Calculated properties

| compound | symmetry | case | experiment | theory | result |
|---|---|---|---|---|---|
| PdSn6Bi2 | P31m | Cd substituting for Bi, 1 in 6 | - | r²SCAN | energy of substitution -0.1 eV |
| LiC$_2$HO$_2$ | No. 2 | - | a = 3.339, b = 4.93, c = 7.474 Å (120 K, X-ray diffraction, on the paper's own axes) | HSE | lattice constant a 3.383 Å; unit-cell edge length b 4.977 Å; cell parameter along the c axis 7.484 Å; density ρ 1.766 g/cm³; mean NN distance 1.312 Å; shortest interatomic contact 1.083 Å |